{"formula": "Ag3Au2Sn", "sg": "Fddd", "xc": "GGA-PBEsol", "calculated bandgap energy [eV]": 0.00}
{"formula": "Ga2Ge2O7", "sg": "P21/c", "xc": "HSE06 with spin-orbit coupling where it matters, at 300 K", "density of states effective mass for electrons mde with the HSE06 hybrid functional [m0]": 0.32}
{"formula": "orthorhombic Pt2Tm5Te2", "sg": "Cmce, orthorhombic", "xc": "r²SCAN", "remark": "without scattering by electrons; metallic, and in good metals electrons carry most of the heat; the lattice part leaves out scattering by electrons, so may be too high", "r2SCAN phonon thermal conductivity in the a direction at room temperature from Boltzmann transport theory [W/mK]": 1.02, "b-axis κl at room temperature obtained by solving the BTE with the r²SCAN functional [W/mK]": 1.10, "lattice thermal conductivity along [001] at room temperature obtained by solving the BTE with r2SCAN force constants [W/mK]": 1.14, "Tr(κL)/3 of the isotopically pure material at room temperature (BTE, r2SCAN functional) [W/mK]": 1.09, "κL along the highest-κ direction at room temperature (r2SCAN, BTE) [W/mK]": 1.14}
{"formula": "orthorhombic tetraindium triselenide", "sg": "Pnnm, orthorhombic", "xc": "r2SCAN+rVV10", "r2SCAN phonon thermal conductivity in the a direction at room temperature from Boltzmann transport theory [W/mK]": 0.66, "b-axis κl at room temperature obtained by solving the BTE with the r²SCAN functional [W/mK]": 0.56, "lattice thermal conductivity along [001] at room temperature obtained by solving the BTE with r2SCAN force constants [W/mK]": 1.18, "r2SCAN BTE mean free path Λ50 at 50% thermal conductivity accumulation at room temperature [nm]": 25.6, "Tr(κL)/3 of the isotopically pure material at room temperature (BTE, r2SCAN functional) [W/mK]": 0.80, "fractional four-phonon contribution to the inverse lifetime of heat-carrying phonons at room temperature from Boltzmann transport theory at the r2SCAN level [%]": 17.1, "experiment": "thermal conductivity = 1 W/(m K) (polycrystal, 298 K, spark plasma sintered, micron-sized grains)"}
{"formula": "tetragonal CuNbHf", "sg": "P4/nmm, tetragonal", "xc": "r²SCAN", "density ρ [g/cm³]": 10.86, "E_hull (compound itself excluded from the hull) [meV atom⁻¹]": 20, "E_coh per atom [eV per atom]": 5.68, "density of states at the Fermi level [per eV per atom]": 0.77}
{"formula": "orthorhombic InBa3As3", "sg": "Pnma, orthorhombic", "xc": "r2SCAN+rVV10", "κL along the highest-κ direction at room temperature (r2SCAN, BTE) [W/mK]": 2.06, "ΔκL/κL from natural to isotopically pure composition (r2SCAN+vdW, 300 K) [%]": 0.22}
{"formula": "Cu2BeSiTe4", "sg": "I-42m", "xc": "HSE", "HSE06 minimum same-k energy spacing from the lowest conduction band to the next near the conduction band minimum (up to 5 eV) [eV]": 1.44}
{"formula": "trigonal Sn2AuRh", "sg": "P-3m1, trigonal", "xc": "r²SCAN", "√⟨v_F²⟩ [10⁵ m/s]": 9.80, "ωp (E ∥ a) [eV]": 7.69, "Drude plasma frequency for E ∥ b [eV]": 7.69, "ωp,c [eV]": 5.01}
{"formula": "tetragonal Ga3K2(101) surface", "sg": "I4/mmm, tetragonal", "xc": "r²SCAN", "γ_surf [J/m2]": 0.32}
{"formula": "calcite-type scandium borate", "sg": "R-3c, rhombohedral", "xc": "HSE", "HSE06 lattice thermal conductivity in the a direction at room temperature from the phonon BTE [W/mK]": 18.81, "b-axis lattice thermal conductivity at room temperature (HSE06, phonon BTE) [W/mK]": 18.81, "lattice thermal conductivity along the c axis at room temperature (BTE, HSE06) [W/mK]": 17.74, "phonon mean-free-path at a normalised accumulated thermal conductivity of 0.5 at room temperature (Peierls–Boltzmann equation, HSE06) [nm]": 31.9, "isotopically pure mean κL at room temperature (HSE06, BTE) [W/mK]": 18.66, "HSE06-BTE ratio of four-phonon to total scattering for heat-conducting modes at room temperature [%]": 5.0, "experiment": "thermal conductivity = 23 W/(m K) (along c, 300 K, absolute steady-state longitudinal heat flow)"}
{"formula": "tetragonal NbZrSb", "sg": "I4/mmm, tetragonal", "xc": "r2SCAN, with independent particles", "film extinction coefficient at 365 nm": 1.91, "n_film(365 nm)": 2.52}
{"formula": "tetragonal CuZr4P(102) surface", "sg": "P4/mcc, tetragonal", "xc": "r²SCAN", "γ_surf [J/m2]": 1.92}
{"formula": "defect chalcopyrite zinc thiogallate", "sg": "I-4, tetragonal", "xc": "a calculation of effective masses (r2SCAN on HSE06's structure, without spin-orbit coupling)", "DOS effective mass of electrons mde [m0]": 0.25, "m*_DOS,h [m0]": 3.53, "mean hole effective mass mh* [m0]": 1.08, "closest approach in energy of the next band to the lowest conduction band in the vicinity of the CBM [eV]": 0.79, "minimum directional electron effective mass [m0]": 0.24, "electron effective mass in the heaviest direction [m0]": 0.29}
{"formula": "orthorhombic AuY3O(130) surface", "sg": "Cmcm, orthorhombic", "xc": "r2SCAN+rVV10", "γ_surf [J/m2]": 1.23}
{"formula": "monoclinic CaSr3N2Cl2", "sg": "Cm, monoclinic", "xc": "TASK", "calculated TASK lowest direct band gap minus fundamental band gap [eV]": 0.00}
{"formula": "rhombohedral InZnPS", "sg": "R3m, rhombohedral", "xc": "HSE06+D3", "calculated bandgap energy [eV]": 1.77}
{"formula": "tetragonal ULi3O4", "sg": "I4/mmm, tetragonal", "xc": "r2SCAN+U", "density ρ [g/cm³]": 6.41, "E_hull (compound itself excluded from the hull) [meV atom⁻¹]": -35}
{"formula": "hexagonal Ga3Pd2Ce", "sg": "P6/mmm, hexagonal", "xc": "r²SCAN", "density ρ [g/cm³]": 8.67, "E_hull (compound itself excluded from the hull) [meV atom⁻¹]": 13, "density of states at the Fermi level [per eV per atom]": 0.53}
{"formula": "β-lithium phosphate", "xc": "r2SCAN+rVV10", "shear modulus G [GPa]": 46, "E [GPa]": 116}
{"formula": "orthorhombic Cr2BaO4", "sg": "Pmmn, orthorhombic", "xc": "Boltzmann equation in r2SCAN+U", "remark": "without scattering by spins", "κL,max/κL,min at room temperature from the r²SCAN+U phonon BTE": 2.56, "lowest directional κL at room temperature (r2SCAN+U, phonon BTE) [W/mK]": 7.79, "r2SCAN+U direction-averaged lattice thermal conductivity κL at room temperature [W/mK]": 15.4}
{"formula": "BeGeAsP", "sg": "Cc", "xc": "AMSET without the carriers' screening of phonons (r2SCAN's bands fitted to HSE06's, with spin-orbit coupling)", "hole mobility at p = 10¹⁹ cm⁻³ and 900 K (AMSET) [cm²/Vs]": 71}
{"formula": "monoclinic gallium antimonate", "sg": "P2_1/c, monoclinic", "xc": "DD-r2SCANH with spin-orbit coupling", "DD-r2SCANH minimum direct gap minus fundamental gap [eV]": 0.00}
{"formula": "orthorhombic Cs2P2S6", "sg": "Immm, orthorhombic", "xc": "r²SCAN", "volume [Å3/atom]": 31.6}
{"formula": "CuCrO2", "sg": "P63/mmc", "xc": "Boltzmann equation in r2SCAN+U", "relative contribution of phonon coherences to the lattice thermal conductivity at room temperature (BTE, r2SCAN+U) [%]": 0.00, "average frequency-normalised phonon broadening at room temperature at the r2SCAN+U level [%]": 0.7}